Calculated properties

According to r²SCAN+rVV10, ordered Sn0.5Si0.5Te (Pm) has an atomic volume of 30 Å³ per atom.

According to HSE06+D3, ZnAlON (Pmc21) has an atomic volume of 11 Å³ per atom.

At the r²SCAN level, B7OsTb3 (Cmcm) shows an atomic volume of 12 Å³ per atom.

At the r²SCAN+rVV10 level, LiMgAlF6 (P321) shows an atomic volume of 10 Å³ per atom.

According to r²SCAN, O4SeSiSm2 (Pbcm) has an atomic volume of 15 Å³ per atom.

According to r²SCAN, AuSi (Pnma) has an atomic volume of 19 Å³ per atom.

According to r²SCAN+rVV10, perovskite LaO3Pd has an atomic volume of 13 Å³ per atom. In the lab, LaO3Pd (Pnma) shows a volume of 12.86 Å³/atom (diffraction).

According to r²SCAN+rVV10, Ta2Se (P4/nmm) has an atomic volume of 19 Å³ per atom. In experiments on Ta2Se (P4/nmm), the volume is 18.67 Å³/atom (diffraction).

According to r²SCAN, Zr3In (Pm-3m) has an atomic volume of 22 Å³ per atom. As measured, it has a volume of 22.18 Å³/atom (diffraction).

According to r²SCAN, CaPtO3 (Cmcm) has an atomic volume of 11 Å³ per atom. Experimentally, it has a volume of 11.40 Å³/atom (diffraction).

According to r²SCAN, Hf2N3Sc (P-3m1) has an atomic volume of 11 Å³ per atom.

At the r²SCAN+rVV10 level, KNb2O6Sr (P4/mmm) shows an atomic volume of 13 Å³ per atom.